Crystal	Symmetry	Case	Method	Remark	Result	experimental value
ceria (CeO2)	Fm-3m	+0.5% (111) biaxial strain	PBEsol	-	calculated smallest direct gap 2.038 eV	unstrained CeO2 (fluorite, Fm-3m): smallest direct gap = 3.37 eV (powder, diffuse reflectance)
AgBiF4	I4_1/amd	+1.6% (001) biaxial strain	CAM-B3LYP	-	calculated smallest direct gap 8.212 eV; E(ε) − E(0) 2.837 meV atom⁻¹; average in-plane stress (σxx + σyy)/2 (tensile > 0) 1.826 GPa	-
Ga2Al3Sb5	I-4m2	-	LDA	-	calculated smallest direct gap 0.784 eV	-
NaTaOCl4	C2	-1.6% biaxial strain in the (100) plane	MS-PBEl	-	calculated smallest direct gap 3.006 eV	-
AgSc2AsSe2	I-4m2	same cell size and shape as AgGa2AsSe2	PBEsol	-	calculated smallest direct gap 1.075 eV	-
K2TeBr4I2	I4/m	+1.5% biaxial strain in the (001) plane	r2SCAN	-	calculated smallest direct gap 2.358 eV	-
MgCN2	R-3m	at 16 gigapascals	HSE06@PBE	-	calculated smallest direct gap 6.197 eV	-
HgBe3STe3	Amm2	-	HSEsol	-	calculated smallest direct gap 1.437 eV	-
MgScCuTe3	P21/m	-	HISS+SOC	-	calculated smallest direct gap 1.280 eV	-
GaAlN2	P4/nmm	at 2.5 gigapascals	HSE06	-	calculated smallest direct gap 3.758 eV	-
Ag3AsSe4	P-43m	-0.8% (111) biaxial strain	HISS	doubtful	calculated smallest direct gap 1.159 eV	-
orthorhombic BeSiN2	-	+1.6% (001) biaxial strain	BLYP	-	calculated smallest direct gap 5.700 eV	-